## InGaSbCl (P3m1, No. 156)
rev-vdW-DF2 results
lattice constant a: 3.710 Å
lattice constant c: 20.10 Å
density: 4.736 g/cm³
mean distance to the nearest neighbour: 2.736 Å
shortest distance from Cl to its first shell of neighbours: 2.659 Å
longest distance from Cl to its first shell of neighbours: 2.807 Å

## Pb₃S₂Se (P3̄m1, No. 164), +1.5% axial strain in the [0001] direction
DFT-PBEsol results
lattice constant a: 4.199 Å
lattice constant c: 10.49 Å
density: 7.929 g/cm³
mean distance to the nearest neighbour: 2.976 Å
shortest distance from Pb to its first shell of neighbours: 2.962 Å
longest distance from Pb to its first shell of neighbours: 3.042 Å

## cadmium zinc selenide CdZnSe₂ (Pmc2₁, No. 26)
DFT-PBE results
lattice constant a: 4.195 Å
lattice constant b: 7.333 Å
lattice constant c: 6.910 Å
density: 5.245 g/cm³
mean distance to the nearest neighbour: 2.534 Å
shortest distance from Cd to another atom: 2.667 Å

## alpha-zirconium
DFT-PBEsol results
lattice constant a: 3.179 Å
lattice constant c: 5.112 Å
density: 6.770 g/cm³
mean distance to the nearest neighbour: 3.147 Å
experiment: a = 3.231, c = 5.148 Å (α, hcp, 298 K), density 6.52 g/cm³ (hexagonal, single crystal, 298 K)

## alpha-Si3N4 (P31c), -1% biaxial strain in the (11-20) plane
DFT-PBEsol results
lattice constant a: 7.727 Å
lattice constant c: 5.577 Å
density: 3.204 g/cm³
mean distance to the nearest neighbour: 1.724 Å
shortest distance from N to its first shell of neighbours: 1.714 Å
longest distance from N to its first shell of neighbours: 1.746 Å
experiment: unstrained Si3N4 (hexagonal, P31c): a = 7.748, c = 5.618 Å (298 K, hexagonal form with the longer c axis); unstrained Si3N4 (α, P31c): density 3.186 g/cm³ (single crystal, X-ray density, X-ray diffraction)

## scandium gallium aluminum nitride Sc₃Ga₂AlN₆ (Cm, No. 8), biaxially strained by +0.8% in the (100) plane
DFT-PBE results
lattice constant a: 11.69 Å
lattice constant b: 3.402 Å
lattice constant c: 7.887 Å
density: 4.141 g/cm³
mean distance to the nearest neighbour: 1.995 Å
shortest distance from Sc to its first shell of neighbours: 2.060 Å

## scandium aluminum arsenide ScAlAs₂ (P4/mmm, No. 123)
DFT-PBEsol results
lattice constant a: 3.763 Å
lattice constant c: 5.449 Å
density: 4.774 g/cm³
mean distance to the nearest neighbour: 2.661 Å
shortest distance from Al to another atom: 2.661 Å

## K3TaNb2O9 (Cm)
DFT-PBEsol results
lattice constant a: 5.666 Å
lattice constant b: 5.657 Å
lattice constant c: 11.96 Å
density: 5.442 g/cm³
mean distance to the nearest neighbour: 2.092 Å
β of the conventional cell: 90.05 °

## cobalt nickel silicide CoNiSi₄ (C2/m, No. 12), biaxially strained by -2.4% in the (001) plane
DFT-PBEsol results
lattice constant a: 12.21 Å
lattice constant b: 3.679 Å
lattice constant c: 6.666 Å
density: 5.158 g/cm³
mean distance to the nearest neighbour: 2.273 Å
shortest distance from Ni to its first shell of neighbours: 2.278 Å

## GeSi₁₁C₂ (R3m, No. 160), biaxially strained by -1.2% in the (0001) plane
DFT-PBEsol results
lattice constant a: 3.588 Å
lattice constant c: 63.93 Å
density: 2.835 g/cm³
mean distance to the nearest neighbour: 2.153 Å
shortest distance from Ge to its first shell of neighbours: 2.298 Å
longest distance from Ge to its first shell of neighbours: 2.376 Å

## Al₆N₅P (P3m1, No. 156)
DFT-PBEsol results
lattice constant a: 3.204 Å
lattice constant c: 15.86 Å
density: 3.097 g/cm³
mean distance to the nearest neighbour: 1.932 Å
shortest distance from Al to its first shell of neighbours: 1.902 Å
longest distance from Al to its first shell of neighbours: 1.931 Å

## magnesium manganese platinum boride Mg₂MnPt₅B₂ (P4/mbm, No. 127)
DFT-PBE results
lattice constant a: 9.310 Å
lattice constant c: 3.217 Å

## potassium tantalate (KTaO₃) (Pm3̄m, No. 221), biaxially strained by +2.4% in the (111) plane
DFT-PBEsol results
lattice constant a: 4.031 Å
density: 6.804 g/cm³
mean distance to the nearest neighbour: 2.174 Å
shortest distance from K to its first shell of neighbours: 2.810 Å
longest distance from K to its first shell of neighbours: 2.890 Å
strain normal to the (111) plane: -1.871 %
experiment: unstrained KTaO3 (Pm-3m): a = 3.989 Å (single crystal); unstrained KTaO3 (perovskite type, Pm-3m): density 7.013 g/cm³ (X-ray cell volume)

## HfTiBr₅Cl₃ (P1, No. 1), biaxially strained by +3% in the (001) plane
PBE+D3(BJ) results
lattice constant a: 6.387 Å
lattice constant b: 6.550 Å
lattice constant c: 7.510 Å
density: 4.013 g/cm³
mean distance to the nearest neighbour: 2.421 Å
shortest distance from Cl to its first shell of neighbours: 2.191 Å

## tantalum tungsten nitride TaW₂N₃ (Amm2, No. 38), biaxially strained by +3% in the (100) plane
DFT-PBEsol results
lattice constant a: 2.820 Å
lattice constant b: 2.959 Å
lattice constant c: 15.38 Å
density: 15.28 g/cm³
mean distance to the nearest neighbour: 2.212 Å
shortest distance from Ta to its first shell of neighbours: 2.219 Å

## Li-Pt-Sn compound LiPt₂Sn (P6₃/mmc, No. 194), biaxially strained by +0.75% in the (0001) plane
DFT (r2SCAN) results
lattice constant a: 4.499 Å
lattice constant c: 8.100 Å
density: 12.06 g/cm³
mean distance to the nearest neighbour: 2.683 Å
shortest distance from Li to its first shell of neighbours: 2.690 Å
longest distance from Li to its first shell of neighbours: 3.294 Å

## TiSi₂TaC₄ (P3m1, No. 156), biaxially strained by +0.8% in the (112̄0) plane
DFT-PBE results
lattice constant a: 3.225 Å
lattice constant c: 11.00 Å
density: 5.613 g/cm³
mean distance to the nearest neighbour: 1.961 Å
shortest distance from Ti to its first shell of neighbours: 2.007 Å
longest distance from Ti to its first shell of neighbours: 2.140 Å

## InGaSeTe (C2)
DFT-PBE results
lattice constant a: 10.71 Å
lattice constant b: 8.462 Å
lattice constant c: 6.772 Å
density: 5.353 g/cm³
mean distance to the nearest neighbour: 2.723 Å
β of the conventional cell: 127.8 °

## WMoTe4, sheet
DFT-PBEsol results
lattice constant a: 3.410 Å
lattice constant b: 6.258 Å
mean distance to the nearest neighbour: 2.720 Å
height between the outermost atoms: 4.133 Å
shortest distance from W to its first shell of neighbours: 2.683 Å
longest distance from W to its first shell of neighbours: 2.832 Å

## niobium nickel boride Nb₂Ni₂₁B₆ (Fm3̄m, No. 225)
DFT-PBE results
lattice constant a: 10.52 Å

## gallium aluminum phosphide Ga₂AlP₃ (I4̄m2, No. 119), biaxially strained by -1.6% in the (001) plane
DFT-PBE results
lattice constant a: 3.833 Å
lattice constant c: 16.73 Å
density: 3.505 g/cm³
mean distance to the nearest neighbour: 2.368 Å
shortest distance from P to its first shell of neighbours: 2.368 Å
longest distance from P to its first shell of neighbours: 2.373 Å

## cesium lead oxide Cs₂PbO₃ (Cmc2₁, No. 36), +2% axial strain in the [001] direction
DFT-PBE results
lattice constant a: 11.60 Å
lattice constant b: 7.828 Å
lattice constant c: 6.308 Å
density: 6.041 g/cm³
mean distance to the nearest neighbour: 2.435 Å
shortest distance from O to its first shell of neighbours: 2.060 Å
experiment: Cs2PbO3 (Cmc21): a = 11.32, b = 7.84, c = 6.05 Å (on the paper's own axes)

## chromium thallium oxide Cr₅Tl₇O₁₂ (C2/m, No. 12)
PBE+U results
lattice constant a: 5.480 Å
lattice constant b: 9.318 Å
lattice constant c: 15.34 Å
β of the conventional cell: 96.90 °

## SiO2 (Pna21)
DFT-PBE results
lattice constant a: 5.137 Å
lattice constant b: 7.130 Å
lattice constant c: 5.097 Å
density: 2.138 g/cm³
mean distance to the nearest neighbour: 1.625 Å
shortest distance from O to its first shell of neighbours: 1.625 Å
experiment: SiO2 (hexagonal): density 2650 kg/m³ (298 K)

## Ag-Cu-Ni-Sn compound Ag₂Cu₃NiSn₂ (R3m, No. 160)
DFT-PBE results
lattice constant a: 4.470 Å
lattice constant c: 22.35 Å
density: 9.052 g/cm³
mean distance to the nearest neighbour: 2.654 Å
shortest distance from Sn to its first shell of neighbours: 2.703 Å
longest distance from Sn to its first shell of neighbours: 3.073 Å

## potassium sodium manganese fluoride K₂NaMnF₆ (I4/mmm, No. 139), biaxially strained by -1.2% in the (001) plane
DFT-PBE results
lattice constant a: 5.808 Å
lattice constant c: 8.864 Å
density: 3.001 g/cm³
mean distance to the nearest neighbour: 2.172 Å
shortest distance from Na to its first shell of neighbours: 2.228 Å
longest distance from Na to its first shell of neighbours: 2.287 Å
experiment: unstrained K2NaMnF6 (tetragonal distorted elpasolite, I4/mmm): a = 5.778, c = 8.577 Å

## Ti₄Al₂CO (P3̄m1, No. 164)
DFT-PBEsol results
lattice constant a: 2.989 Å
lattice constant c: 13.60 Å
density: 4.316 g/cm³
mean distance to the nearest neighbour: 2.261 Å

## Al-Cu-Sn compound Al₂CuSn (C2/m, No. 12), external pressure of 0.5 GPa
DFT-PBEsol results
lattice constant a: 5.425 Å
lattice constant b: 3.160 Å
lattice constant c: 9.077 Å
density: 5.550 g/cm³
mean distance to the nearest neighbour: 2.612 Å
mean distance from the Al site to its 3 nearest neighbours: 2.504 Å

## PZT 50/50 (Pb₂ZrTiO₆) (I4/m, No. 87)
DFT-PBEsol results
lattice constant a: 5.655 Å
lattice constant c: 8.119 Å
density: 8.309 g/cm³
mean distance to the nearest neighbour: 2.111 Å
shortest distance from O to its first shell of neighbours: 1.964 Å
longest distance from O to its first shell of neighbours: 2.090 Å

## Ag-Co-Sn compound Ag₂CoSn (Fm3̄m, No. 225)
DFT-PBE results
remark: doubtful: the run may have ended in a false, metastable or unconverged electronic or spin state
lattice constant a: 6.572 Å
density: 9.204 g/cm³
mean distance to the nearest neighbour: 2.846 Å

## niobium tin platinum sulfide NbSnPtS₆ (Cm, No. 8), biaxially strained by -1.6% in the (010) plane
PBE+D3(BJ) results
lattice constant a: 12.40 Å
lattice constant b: 3.538 Å
lattice constant c: 8.251 Å
density: 5.712 g/cm³
mean distance to the nearest neighbour: 2.429 Å
shortest distance from Nb to its first shell of neighbours: 2.340 Å

## silver indium iodide AgInI₂ (I4/mcm, No. 140), biaxially strained by +2% in the (110) plane
DFT (r2SCAN) results
lattice constant a: 8.428 Å
lattice constant c: 7.825 Å
density: 5.698 g/cm³
mean distance to the nearest neighbour: 3.074 Å
shortest distance from In to its first shell of neighbours: 3.628 Å
longest distance from In to its first shell of neighbours: 4.214 Å